{"compound": "PaV₂₆", "space_group": "#229", "method": "r²SCAN", "density [g/cm³]": 6.93, "cohesive energy [eV/atom]": 4.75, "states at Fermi level [per eV per atom]": 1.13}
{"compound": "Sc₅Te₆Se₂", "space_group": "#12", "method": "r2SCAN+rVV10", "volume [Å³ per atom]": 28.6}
{"compound": "TiW4C5", "space_group": "P63/mmc", "method": "r²SCAN", "density [g/cm³]": 13.58, "energy above competing phases [meV/atom]": 11, "cohesive energy [eV/atom]": 7.81, "states at Fermi level [per eV per atom]": 0.11}
{"compound": "Tl₃InTiGeO₁₀", "space_group": "#11", "method": "HSE06", "volume [Å³ per atom]": 12.8}
{"compound": "Ba2HfTi4O7N2", "space_group": "I4/mmm", "method": "r²SCAN", "magnetic moment [μB per atom]": 0.00}
{"compound": "Ca₃SnTe₄", "space_group": "#139", "method": "HSE06 with spin-orbit coupling", "theoretical band gap [eV]": 0.98}
{"compound": "Fe₂Ti₃O₈", "space_group": "#96", "method": "r2SCAN+U", "magnetic moment [μB per atom]": 0.00}
{"compound": "LaY2Ni2CuSi5Se", "space_group": "Pmmn", "method": "r²SCAN", "formation energy [eV per atom]": -0.96}
{"compound": "Pt₃Ag₂B", "space_group": "#63", "system": "slab: large", "method": "RPBE", "remark": "+2.90 eV on another face", "adsorption energy of OOH by RPBE [eV]": 3.80}
{"compound": "Hf₂W₃Re(12-32)", "space_group": "#166", "method": "r²SCAN", "work function [eV]": 3.99}
{"compound": "BeGa₂O₄", "space_group": "#9", "method": "r²SCAN", "shear modulus [GPa]": 64, "Young's modulus [GPa]": 167}
{"compound": "InAlCl4", "space_group": "Pnma", "method": "r²SCAN", "volume [Å³ per atom]": 29.8, "measured": "volume = 29.78 Å³/atom (298 K, diffraction)"}
{"compound": "AgAsSe₂", "space_group": "#2", "method": "PBEsol", "mean surface energy of the equilibrium shape [J/m²]": 0.18, "share of the equilibrium shape on its main form of face [%]": 33, "flatness of the equilibrium shape": 1.57, "elongation of the equilibrium shape": 1.32, "sphericity of the equilibrium shape": 0.83, "formation energy of a 5 nm particle [eV per atom]": -0.021}
{"compound": "RbSc₉Zr₄O₂", "space_group": "#187", "method": "r²SCAN", "bulk modulus [GPa]": 72}
{"compound": "HfTa₅N₁₀", "space_group": "#38", "method": "r²SCAN", "shear modulus [GPa]": 91, "Young's modulus [GPa]": 243}
{"compound": "Ag3VO4", "space_group": "C2/c", "system": "(11-1) surface", "method": "r2SCAN+rVV10", "semilocal electron affinity [eV]": 4.53, "semilocal ionisation energy [eV]": 5.61}